formula & symmetry & functional & volume [Å3/atom] & observed \\
\hline
C14 TiMn2 & - & HSE06 hybrid DFT & 17 & volume = 13.27 Å³/atom (diffraction) \\
orthorhombic NaSc(SeO3)2 & No. 62 & BLYP & 16 & volume = 14.24 Å³/atom (298 K, diffraction) \\
In6S7 & P21/m & vdW-DF3-opt2 & 23 & volume = 22.86 Å³/atom (diffraction) \\
K2Mn(SO4)2·2H2O & P-1 & PBE+U & 13 & volume = 11.94 Å³/atom (diffraction) \\